DFT results

r2SCAN+rVV10, from the Fermi surface gives TiNiSb (P63mc) a mean plasma frequency of 1.14 eV. an independent-particle absorption spectrum (r2SCAN, shifted to HSE06's gap) gives trigonal GaAsHBr (P3m1, #156) a computed absorption onset offset E_onset − E_g of 0.01 eV, a birefringence (λ = 589 nm) of 0.664 and a n at 589 nm of 2.70. PBEsol+U, of the electrons alone, at long wavelengths predicts that monoclinic CaCrP2O7 (P2_1/c, #14) has a refr. index of 1.732 and a refractive index anisotropy (Δn) of 0.022. r²SCAN gives orthorhombic Pb2LaCu3O7(101) (Pmmm, #47) (remark: perhaps lowered by a distortion) a specific surface energy of 0.51 J/m2. r2SCAN+rVV10 gives monoclinic Ga3N2O2F11(001) (P2_1/c, #14) a specific surface energy of 0.46 J/m2. r²SCAN gives NaCa2Ga2N2F (Cmcm) a bulk modulus B of 71 GPa. r²SCAN gives tetragonal ScSbO4 (I4_1md, #109) a D_calc of 5.39 g/cm3, an energy above the convex hull of competing phases of 23 meV per atom and a cohesive energy E_c of 5.52 eV per atom. Measurements on InSb (F-43m) find a thermal conductivity of 0.16 W/(cm K) (300 K, lattice part, n-type). Boltzmann equation in PET-MAD, on a structure that the potential relaxed and DFT didn't predicts that zinc-blende InSb (F-43m) (temperature: 300) (remark: without scattering by electrons) has a lattice thermal conductivity κ_b at room temperature from BTE calculations with an ML potential of 16.33 W m-1 K-1 and a c-axis κ_lat at room temperature from Boltzmann transport with a machine-learned force field of 16.33 W m-1 K-1. r²SCAN gives tetragonal Ag2ZnSiTe4 (I-4, #82) a net spin moment of 0.00 μ_B/atom. r²SCAN gives tetragonal Ba2AgScO4(210) (P4/mmm, #123) a specific surface energy of 0.94 J/m2. Boltzmann equation in the hybrid HSE06 predicts that BaHfN2 (P4/nmm) has a coherence fraction κ_C/κ_L at room temperature (HSE06, BTE) of 3.10 %, a max-to-min anisotropy ratio of the phonon thermal conductivity at room temperature from HSE06 BTE calculations of 1.87, a smallest principal value of the lattice thermal conductivity tensor at room temperature (HSE06) of 3.80 W m-1 K-1, a mean relative phonon linewidth at room temperature (BTE, HSE06) of 1.75 % and an average lattice thermal conductivity at room temperature from the Boltzmann transport equation (HSE06) of 6.05 W m-1 K-1. r2SCAN+rVV10 gives monoclinic Sr3SnI2 (C2/c, #15) a rigidity modulus of 14 GPa and a Young's modulus (Y) of 34 GPa. In experiments on CuBS2 (I-42d), the band gap is 3.61 eV (powder, UV-Vis diffuse reflectance). HSE06 gives orthorhombic CuBS2 (Pna2_1, #33) a computed E_g (direct) of 3.52 eV and a D_calc of 4.04 g/cm3. Meep, on r2SCAN+rVV10 with the gap of HSE06 predicts that orthorhombic La16As2O16Te3Se2 (Immm, #71) (gap: HSE06, wavelength: 193, period: 100, width: 27, height: 150) has a 193 nm extinction ratio as a wire-grid polarizer of 39.7 dB and a transmittance of the wire-grid polariser at a wavelength of 193 nm of 36 %. GW (G0W0 from r2SCAN) gives chalcopyrite GaAlAs2 (I-42d, #122) (start: r²SCAN) a computed bandgap of 2.29 eV. r²SCAN gives trigonal La14Ti12O45(0001) (P312, #149) an ionization potential of 5.37 eV. r²SCAN gives orthorhombic Ti3SnO8 (Immm, #71) a heat of formation of -2.92 eV per atom. r2SCAN, for the best-conducting or the mean polarisation gives orthorhombic Y3N2 (Pnma, #62) (remark: above a zero of ε1 at 2.22 eV that is too damped to count) a lowest plasmon energy ħω_p (highest-conductivity or averaged polarization) of 12.42 eV. Boltzmann equation in r2SCAN+rVV10 predicts that tetragonal Ag2CdGeTe4 (I-4, #82) (temperature: 300) has a direction-averaged lattice contribution to the thermal conductivity at room temperature from Boltzmann transport theory at the r2SCAN level of 0.77 W m-1 K-1, a lattice thermal conductivity along the least conductive direction at room temperature (BTE, r2SCAN) of 0.73 W m-1 K-1, a r2SCAN Boltzmann-transport lattice thermal conductivity anisotropy (highest/lowest direction) at room temperature of 1.07, a mean fractional phonon linewidth at room temperature from r²SCAN Boltzmann transport calculations of 5.41 % and a relative coherence contribution to the lattice thermal conductivity at room temperature (BTE, r2SCAN) of 12.91 %. r²SCAN predicts that tetragonal Y2NF3 (P-4m2, #115) has a V/N of 13.7 Å³ per atom. G0W0 with the Wannier-Mott model (from r2SCAN) gives cubic MgZn7Te8 (F-43m, #216) (remark: with the binding by the Wannier-Mott model) a computed optical bandgap at the G0W0/BSE level of 2.59 eV. r2SCAN+rVV10 predicts that orthorhombic BaNbVO6(001) (Pmc2_1, #26) has a specific surface energy of 0.88 J/m2. r2SCAN+rVV10 gives tetragonal Na5Sn2Bi (P4/mmm, #123) a heat of formation of -0.28 eV per atom. HSE06 predicts that orthorhombic NaAlSb4 (Pnma, #62) has a computed bandgap of 0.55 eV.